Calculated properties

| compound | symmetry | case | measured | theory | remark | calculated bandgap energy [eV] |
|---|---|---|---|---|---|---|
| tetragonal InAlSb₂ | I4̄2d, No. 122 | (110) slab, 4.5-Å-thick slab | - | HSE06@PBE | - | 1.79 |
| monoclinic SnMoS₄ | P2₁/m, No. 11 | - | - | revPBE | - | 0.00 |
| Al4P3As | R3m | (11-20) surface, 7.9 Å film | - | DFT-HSE06 | - | 2.04 |
| monoclinic Li₂ScBiS₄ | C2/m, No. 12 | (010) slab, 3.8-Å-thick slab | - | DFT-PBEsol | - | 2.78 |
| hexagonal NbW₂CN₂ | P6̄m2, No. 187 | (112̄0) slab, 4.3-Å-thick slab | - | DFT (LDA) | - | 0.00 |
| cubic PtBi₂ | - | (001) slab, 13.4-Å-thick slab | bulk PtBi2 (Pa-3): band gap 0 eV (a metal, no gap) | RPBE | - | 0.00 |
| tetragonal LaSiGeNbO₈ | I4̄m2, No. 119 | - | - | BLYP | - | 2.14 |
| monoclinic AgP₂ | P2₁/c, No. 14 | (001) slab, 14.2-Å-thick slab | - | HSE06@PBE | doubtful: the step to a band edge, which was taken from another method's bands, may not hold here | 0.50 |
| SnGeS2 | Cm | (010) surface, 7.9 Å film | - | HSE03 | - | 1.42 |
| L10 AgPd | - | - | - | revTPSS | - | 0.00 |
| monoclinic Bi₄Se₅S | Pm, No. 6 | - | - | PBE0 | - | 1.38 |
| orthorhombic CdHgTe₂ | Pmc2₁, No. 26 | - | - | PBEsol+D3(BJ) | - | 0.00 |
| monoclinic In₂Ga₄PSb₄As | Pm, No. 6 | - | - | RPBE | - | 0.00 |
| Hg₂ZnTe₃ | - | (010)-oriented film, slab thickness ca. 13 Å, Miller indices {110} referred to the underlying cubic lattice | - | r2SCAN+D3(BJ)-ATM | - | 0.95 |
| rhombohedral Rb₂Sn₂O₃ | R3̄m, No. 166 | - | - | DFT-r2SCAN | - | 1.35 |
| tetragonal LaRhGe₃ | I4mm, No. 107 | (100) slab, 8.9-Å-thick slab | bulk LaRhGe3 (I4mm): band gap 0 eV (a metal, no gap) | revPBE | - | 0.00 |